| crystal | symmetry | case | expt. | functional | remark | result |
|---|---|---|---|---|---|---|
| AuCo2In | P4/mmm, tetragonal | - | - | GGA-PBEsol | - | incompressibility 171 GPa |
| BrI2Sc | C2/m, monoclinic | P = 3 GPa | - | MACE-MPA-0+D3(BJ) (machine-learned potential) | - | lowest optical phonon frequency at Γ (imaginary shown as negative) 37.07 cm⁻¹ |
| AlMnPtRh | F-43m, cubic | - | - | PET-OMat-S (machine-learned potential) | without LO-TO splitting | ω_max(Γ) 269 cm⁻¹ |
| AgAsMg | P4/nmm, tetragonal | - | AgAsMg (F-43m): volume 20.25 Å³/atom (diffraction) | HSE | - | volume per atom 19.1 Å³/atom |
| AsGaIn3N2Sb | Cm, monoclinic | - | - | AM05 | - | density of states within about 0.4 eV of the Fermi energy 0.161 states/eV per atom |
| GeMgN2 | I-42d, tetragonal | - | - | vdW-DF | without LO-TO splitting | ω_max(Γ) 655 cm⁻¹ |
| AlGa2N4Sc | Amm2, orthorhombic | - | - | GGA-PBEsol | - | volume per atom 11.9 Å³/atom |
| Cl6CsInK2 | R3, rhombohedral | under biaxial strain of -2% in the (0001) plane | - | HSE | - | computed band-gap energy 5.26 eV |
| MgN2Si | I-42d, tetragonal | P = 15 GPa | - | r²SCAN | - | volume per atom 9.8 Å³/atom |
| BaCaPI | R3m | - | - | PET-OMat-S+D3(BJ) (machine-learned potential) | - | lowest optical phonon frequency at Γ (imaginary shown as negative) 61.03 cm⁻¹; orientation-averaged phonon thermal conductivity at 300 K 2.108 W m⁻¹ K⁻¹; in-plane (⊥ c) lattice thermal conductivity at 300 K 2.332 W m⁻¹ K⁻¹; c-axis κ_lat at 300 K 1.658 W m⁻¹ K⁻¹; κl,avg (300 K, no isotope scattering) 2.114 W m⁻¹ K⁻¹ |
| Cu2SnZr | P6_3/mmc, hexagonal | - | - | GGA-PBEsol | - | volume per atom 16.5 Å³/atom |
| OZn | P6_3/m, hexagonal | - | OZn (P63mc): volume 11.90 Å³/atom (293 K, diffraction) | r²SCAN | - | volume per atom 14.2 Å³/atom |
| Ca2IrLa2 | P4/mmm, tetragonal | - | - | GGA-PBEsol | doubtful | ρλ product along [001] 27.76 10⁻¹⁶ Ω m² |
| Al2FeIr2PtTi2 | P-4m2, tetragonal | - | - | PBEsol+SOC | - | density of states within about 0.2 eV of the Fermi energy 0.427 states/eV per atom; largest on-site spin moment 0.407 Bohr magnetons; maximum absolute local orbital moment 0.003 Bohr magnetons |
| In3IrLa | I4mm, tetragonal | - | - | HSE | - | lowest optical phonon frequency at Γ (imaginary shown as negative) 39.25 cm⁻¹ |
| ZrSe2 | Pbca | - | - | MACE-MPA-0 (machine-learned potential) | - | volume per atom 23.1 Å³/atom |
| Al2As5BGa2 | R3m, rhombohedral | - | - | GFN1-xTB (tight binding) | - | incompressibility 74 GPa |
| CrFeTi2 | Fm-3m, cubic | - | - | r²SCAN | doubtful | lowest optical phonon frequency at Γ (imaginary shown as negative) 218.1 cm⁻¹ |
| BiGe2InSe5 | Cm, monoclinic | - | - | r²SCAN | - | hole effective mass (harmonic mean over directions) 0.279 m0 |
| Co2Cu2NiPt | P4/mmm, tetragonal | - | - | HSE | - | volume per atom 13.0 Å³/atom |
| Al2GeN4Zn | I-4, tetragonal | - | - | PET-OMAD-S (machine-learned potential) | - | ΔHf -0.90 eV atom⁻¹ |
| YCrF6 | R-3 | - | - | r²SCAN | - | net spin moment 0.38 μB per atom |
| AsGa3Sb2 | Pmm2, orthorhombic | - | - | HSE | - | computed smallest valence-to-conduction band gap at the same k-point 0.633 eV |
| FMgO | C2/m, monoclinic | - | - | r2SCAN+D3(BJ) | - | volume per atom 9.7 Å³/atom |